Q: What does PET-OMat-S (machine-learned potential) give for CGe2Si7 (R3m, No. 160)?
A: The volume per atom is 19.0 Å^3/atom.

Task: estimate the HSE06 result for Mg2Co3As (R-3m, No. 166) (remark: doubtful: the run may have ended in a false, metastable or unconverged electronic or spin state).
Answer: magnetization M 0.74 μB per atom

Q: What does r2SCAN give for wurtzite ZnSe (P63mc) (+1% biaxial strain in the (11-20) plane)?
A: The strain energy Es is 1.596 meV/atom and the direction-averaged in-plane stress σip (positive for tension) is 1.221 GPa.

Task: estimate the AM05 result for ZnPt2In (Pmm2, No. 25) (+1% biaxial strain in the (010) plane).
Answer: lowest q = 0 optical phonon frequency ν_opt (minus sign if imaginary) 48.17 cm^-1

Task: estimate the PBEsol result for RbScGeCl6 (P312, No. 149).
Answer: G_VRH 5.41 GPa, VRH-averaged elastic modulus E 14.58 GPa, elastic stiffness coefficient c11 31.18 GPa, elastic stiffness coefficient c12 20.44 GPa and elastic stiffness coefficient c13 10.81 GPa

Q: What does MS-PBEl give for SrLaAg2Ge2 (P-3m1, No. 164)?
A: The volume per atom is 25.2 Å^3/atom.

Task: estimate the MACE-MPA-0 (machine-learned potential) result for VGa (Cmcm, No. 63) (remark: without LO-TO splitting).
Answer: highest Γ-point phonon frequency 231 cm^-1

Task: estimate the HSE06 result for VP4 (C2/c) (remark: without LO-TO splitting).
Answer: highest Γ-point phonon frequency 520 cm^-1

Task: estimate the r2SCAN result for GaAlAsSb (Pmm2, No. 25) (-1.6% biaxial strain in the (001) plane).
Answer: strain energy Es 4.372 meV/atom and direction-averaged in-plane stress σip (positive for tension) -1.737 GPa

Task: estimate the PET-OMat-S (machine-learned potential) result for Zn2Cd2SSe2Te (Amm2, No. 38) (remark: without LO-TO splitting).
Answer: highest Γ-point phonon frequency 237 cm^-1

Q: What does HISS give for Ca2La4In2SO (I4/mmm, No. 139) (remark: doubtful: the cell and its end members may not have kept one structure)?
A: The alloy formation enthalpy from the P4/mmm parent compounds CaLa2InO and CaLa2InS is -3.305 meV/atom.

Q: What does PET-MAD-S 1.6 (machine-learned potential) give for diamond-structure Pb (Fd-3m)?
A: The highest Gamma-point phonon wavenumber of the calculated cell is 119.1 cm^-1.

Q: What does HSE06 give for VCo (Cmmm, No. 65)?
A: The calculated energy gap is 0.00 eV.

Q: What does r2SCAN+rVV10 give for InSnGaF6 (P3, No. 143) (remark: doubtful)?
A: The calculated minimum direct band gap is 3.351 eV.

Measurements on HgF (I4/mmm) find a volume of 18.25 Å³/atom (diffraction).
Task: estimate the LDA+SOC result for mercurous fluoride (I4/mmm, No. 139).
Answer: volume per atom 17.0 Å^3/atom

Q: What does PBEsol give for ScAl2N3 (P-6m2, No. 187) (+1.5% uniaxial strain along [1-100]) (remark: without LO-TO splitting)?
A: The highest Γ-point phonon frequency is 774 cm^-1.